Calculated properties

According to HSE, the (11-20) Zn2BeSeTe2 surface in P3m1, no. 156 (d_slab = 8.2 Å) has an ionisation energy of 6.00 eV.
At the HSE level, the (11-20) facet of YPd2ZnGa2 intermetallic in P-3m1, no. 164 (d_slab = 8.5 Å) shows a vacuum work function of 4.26 eV.
According to r²SCAN, La4Rh4InGa intermetallic in C2/m, no. 12 has an average distance d_avg from Ga to the 4 nearest atoms of 2.516 Å and an average distance d_avg from In to the 4 nearest atoms of 2.764 Å.
At the r²SCAN level, Fe2Te (iron telluride) in P-3m1, no. 164 shows a density of states within about 0.4 eV of the Fermi energy of 0.492 states/eV per atom, an electron spin polarization in an energy window around EF of -31.15 % and a max. atomic spin moment ms of 2.967 μ_B.
At the GGA-PBEsol level, TiPd4Ni3Ge4 (titanium palladium nickel germanide) in P-42m, no. 111 shows a V/N of 14.0 A^3/atom.
At the GGA-PBEsol level, Rb-site Ba (Ba_Rb) in RbNaMg2P2 (rubidium sodium magnesium phosphide) in P4mm, no. 99 (substituted fraction x = 1/8) shows a substitution energy E_sub of -0.30 eV.
At the r²SCAN level, the (100) facet of SrPdAgAs2 (strontium palladium silver arsenide) in P4/nmm, no. 129 (d_slab = 8.8 Å) shows an E_surf of 0.83 J/m2.
According to r2SCAN+rVV10, InSb3SeSTe4 in Pm (remark: doubtful: it includes the strain energy of another functional's geometry) has a ΔH_mix relative to InSb3S2Te4 (Pm) and InSb3Se2Te4 (Pm) of 1.307 meV atom⁻¹.
At the LDA level, the (110) surface of BaGeAs2 in I-42d (15.8 Å film) shows a calculated minimum direct band gap of 0.850 eV.
According to LAK, RbGaBr6 (rubidium gallium bromide) in P1, no. 1 has a calculated largest spacing between adjacent energy levels near the Fermi level of 2.721 eV and a calculated energy gap between occupied and unoccupied states of 2.721 eV.
At the r²SCAN level, a neutral Au vacancy (9-fold site) in Au2Al in Cmc21 (36-atom cell) shows an average displacement of first-nearest-neighbor atoms away from the defect site of -0.168 Å and a maximum atomic displacement in the host lattice of 0.519 Å.
At the r2SCAN-L level, SrSb2 (strontium antimonide) in P21/m, no. 11 shows a calculated energy gap of 0.00 eV.
According to r2SCAN+rVV10, the (10-10) surface of Cd3S2Te in P63mc (7.4 Å film) has an ionisation energy of 5.38 eV.
At the GGA-PBEsol level, IrRhNi2Al4 intermetallic in P4/mmm, no. 123 shows a calculated energy gap of 0.00 eV.
At the PBEsol+DMFT level, P-site As (As_P) in CoPO4 in Pnma, no. 62 (with 12.5% arsenic) (remark: not the ground state) shows a largest screened d-shell local moment in the paramagnetic phase of 3.738 μ_B and a largest unscreened (instantaneous) d-shell local moment of 3.768 μ_B.
At the HSE level, rock-salt PbSe in Fm-3m shows a calculated largest spacing between adjacent energy levels near the Fermi level of 0.827 eV and a calculated energy gap between occupied and unoccupied states of 0.827 eV. Experiment gives it a band gap of 0.28 eV (cubic, 298 K).
At the GGA-PBEsol level, a film with its surfaces parallel to the (101) planes of La3Ti2N6 (lanthanum titanium nitride) (slab thickness of about 8 Å, indexed in the ordered cell, Ti atoms nearest the surface replaced with Cr) shows a calculated energy gap of 0.00 eV.
At the HLE17 level, a sheet of PtSe2Br2 in C2/m (1 layer) shows an electron affinity χ of 7.01 eV.
According to HSE, O-site F (F_O) (next to 2 Al and 1 Pt) in PtAlO4 (platinum aluminum oxide) in I41md, no. 109 (substituted fraction x = 1/16) has a density of states within about 0.4 eV of the Fermi energy of 0.338 states/eV per atom.
According to r²SCAN, the (10-10) surface of Hf3Cu4Si2 in P-62m (10.8 Å film) has a vacuum work function of 3.48 eV.
According to r²SCAN, Ga6P3AsSb2 in P3m1, no. 156 has an a of 4.044 Å and a c-axis length of 19.86 Å.
According to GGA-PBEsol, Zn-site Rh (Rh_Zn) in cubic spinel Ga2ZnO4 (with 12.5% rhodium) has a calculated energy gap between occupied and unoccupied states of 0.795 eV.
At the MVS level, the (100) surface of PbSnO3 in C2/m (18.8 Å film) shows a calculated energy gap of 2.34 eV. Measurements on bulk PbSnO3 (Fd-3m) find a band gap of 2.8 eV (powder, UV-vis diffuse reflectance).
At the r²SCAN level, the (100) NbSiC2 surface in Pmn21, no. 31 (d_slab = 9.5 Å) shows a density of states within about 0.2 eV of the Fermi energy of 0.268 states/eV per atom.